compound  symmetry  system  theory  remark  result  observed
Sr2HfTiO6  Fm-3m, no. 225  -  GGA-PBEsol  -  lowest zone-center optical phonon frequency (negative if imaginary) -136.1 cm⁻¹; average high-frequency dielectric constant 5.226; static refractive index n(0) averaged over directions 2.286; Δn (ne − no) 0.000  -
GaBP2  R3m, no. 160  -  GGA-PBE  without LO-TO splitting  highest-frequency Γ mode without LO–TO splitting 741 cm⁻¹  -
Ta2O5  I4/mmm, no. 139  -  HSE06@PBE  -  computed band gap 3.46 eV  Ta2O5 (Amm2): band gap 4.0 eV (powder, diffuse reflectance)
CdTiO3  Pnma  -  SevenNet-l3i5 (machine-learned potential)  -  ΔEf -2.23 eV per atom  CdTiO3 (phase not stated): formation enthalpy -1231.8 kJ/mol (298 K)
Na2O  Pn-3m, no. 224  cell parameters taken from Ag2O  HSEsol  -  computed band gap 2.02 eV  -
TiWO5  Amm2  +1.2% biaxial strain in the (001) plane  r²SCAN  -  largest O–ligand distance in the first coordination shell 2.009 angstrom; out-of-plane strain ε⊥ for the (001) orientation -0.754 %  -
Cd6S3SeTe2  P3m1, no. 156  -  Stillinger-Weber (force field)  -  volume per atom 28.1 Å3/atom  -
Ag2NiSn  P4/nmm, no. 129  biaxially strained by +1% in the (110) plane  GGA-PBEsol  -  out-of-plane strain ε⊥ for the (110) orientation -1.232 %  -
GeC  P63mc, no. 186  cell parameters taken from SiC  WC  -  computed band gap 2.20 eV  -
KNaGe7  P3m1, no. 156  -  r²SCAN+SOC  doubtful: it includes the strain energy of another functional's geometry  ΔEf 0.10 eV per atom  -
Zr3TiSe4Te4  -  isolated sheet  PBEsol+SOC  -  computed band gap 0.00 eV  -
NiAs-type MoN  -  -  GGA-PBEsol  -  a 2.826 angstrom; c 5.643 angstrom; mass density 9.359 g/cm³; mean nearest-neighbour distance 2.157 angstrom  MoN (hexagonal): density 9.18 g/cm³ (theoretical density)
Ba2ZrTiO6  Pmm2, no. 25  -  GGA-PBEsol  -  ΔEf -3.30 eV per atom  -
ScYO3  R3c, no. 161  -  MACE-MPA-0+D3(BJ) (machine-learned potential)  -  ΔEf -3.76 eV per atom  -
ordered TiGe0.25Si0.75  R3, no. 146  -  vdW-DF-C09  -  ΔEf -0.56 eV per atom  -
TaNbV2O10  Amm2, no. 38  -  PW91  -  ΔEf -2.53 eV per atom  -
Lu2BiAlO6  I4/m, no. 87  -  SevenNet-0 (machine-learned potential)  without LO-TO splitting  highest-frequency Γ mode without LO–TO splitting 782 cm⁻¹  -
K2O6BrCl  Cm, no. 8  -  GGA-PBEsol  -  directionally averaged hole effective mass (harmonic mean) 1.701 m_0  -
PdNi2  Immm, no. 71  biaxially strained by +2% in the (010) plane  GGA-PBEsol  -  a 2.657 angstrom; lattice constant b 3.421 angstrom; c 7.932 angstrom; mass density 10.31 g/cm³; mean nearest-neighbour distance 2.505 angstrom; shortest Pd–neighbor distance in the first coordination shell 2.572 angstrom  -
Ni2AgCuPd2  Amm2, no. 38  -  GGA-PBEsol  -  electronic DOS in a window of about ±0.2 eV centered on the Fermi energy 1.202 states/eV per atom; degree of spin polarisation around EF -54.72 %; largest on-site spin moment 0.572 μ_B  -
AlN  -  -  GGA-PBE  -  single-crystal elastic constant C33 355.3 GPa; single-crystal elastic constant C44 112.2 GPa; polycrystalline Poisson's ratio ν (Hill average) 0.241; Vickers hardness (empirical model) 18.34 GPa; vL (polycrystal) 10.55 km s⁻¹; transverse sound velocity vt of the polycrystalline aggregate 6.159 km s⁻¹  C33 395 GPa (hexagonal, single crystal, 298 K), C44 118 GPa, Poisson's ratio 0.24 (ceramic), Knoop hardness 12 GPa (295 K), longitudinal speed of sound 10400 m/s (single crystal, thickness extensional mode), transverse speed of sound 6.28 km/s (ceramic)
InAl2P2As  P3m1  -  GGA-PBE  doubtful  static εr 12.5  -
GeSb2Te4  R-3m, no. 166  -  r²SCAN  -  electronic DOS in a window of about ±0.2 eV centered on the Fermi energy 0.310 states/eV per atom  -
SnZnSe2  P3m1, no. 156  -  GGA-PBE  -  conduction-band effective mass 0.37 m_0  -